First-principles data

Formula & Space group & System & Functional & Remark & Volume [Å³/atom] & measured \\
\hline
ScZr2MgN & P4/mmm & - & rev-vdW-DF2 & - & 18.1 & - \\
TaLuO4 & #88 & - & DFT-r2SCAN & - & 11.9 & TaLuO4 (P2/c): volume = 11.92 Å³/atom (diffraction) \\
InCaBr3 & #63 & - & DFT-r2SCAN & - & 32.8 & - \\
Hg2PbMgS4 & #8 & - & DFT-PBEsol & - & 26.4 & - \\
beta-ErH2 & - & - & SevenNet-0 (machine-learned potential) & - & 11.3 & volume = 11.20 Å³/atom (diffraction) \\
NaCsS & #187 & - & DFT-r2SCAN & - & 32.4 & NaCsS (P4/nmm): volume = 30.43 Å³/atom (diffraction) \\
Cu2Sb-type MnAlGe & P4/nmm & +2% uniaxial strain along [001] & SevenNet-0 (machine-learned potential) & - & 15.1 & unstrained MnAlGe (P4/nmm): volume = 15.15 Å³/atom (diffraction) \\
hexagonal close-packed Ti & - & - & DFT (LDA) & - & 16.1 & volume = 17.64 Å³/atom (diffraction) \\
FeNi & #12 & - & DFT-HSE06 & doubtful: it relaxed to a cell whose proportions differ from the given one's by over 8% & 11.9 & FeNi (P4/mmm): volume = 11.49 Å³/atom (diffraction) \\
Rb2Ag2HfS4 & C222 & - & DFT-r2SCAN & - & 27.7 & - \\
Au2Na4PSb & #38 & - & DFT-PBEsol & - & 23.3 & - \\
VWSiGe3 & #38 & - & DFT-r2SCAN & - & 14.4 & - \\